DFT results

compound; symmetry; case; functional; remark; result; experiment
Zr5Ni2Ag; P-4m2; -; GAM; -; formation energy 0.09 eV/atom; -
orthorhombic Pd2V; Immm, orthorhombic; +2% (010) biaxial strain; DFT (PBEsol); -; "density of states within about 0.2 eV of the Fermi level 0.853 states/eV per atom; mean Fermi velocity 3.766 10⁵ m/s; energy relative to the unstrained cell 6.394 meV/atom; mean in-plane stress, positive in tension 3.487 GPa"; -
tetragonal CoFePt2; P4/mmm, tetragonal; using the MoCoPt2 cell parameters; AM05+SOC; -; "density of states within about 0.2 eV of the Fermi level 0.822 states/eV per atom; largest spin moment on one atom 3.012 μB; largest orbital moment on one atom, in size 0.090 μB"; -
Ti; P6/mmm; -; DFT (PBEsol); -; volume 16.4 Å³/atom; Ti (P63/mmc): volume = 17.64 Å³/atom (diffraction)
C10H10Cl2CdN6O2; P-1; -1.2% biaxial strain in the (001) plane; rVV10; doubtful; electron effective mass 4.60 m_e; -
cubic AuZn5; F-43m, cubic; -; RPA@r²SCAN; -; formation energy -0.02 eV/atom; -
orthorhombic Al6Co5; Immm, orthorhombic; +0.8% uniaxial deformation along [100]; DFT (PBEsol); -; "density of states within about 0.4 eV of the Fermi level 0.460 states/eV per atom; energy relative to the unstrained cell 0.700 meV/atom; uniaxial stress, positive in tension 2.349 GPa"; -
CdI2; -; sheet; r²SCAN+D3(BJ); -; ionization potential 6.64 eV; -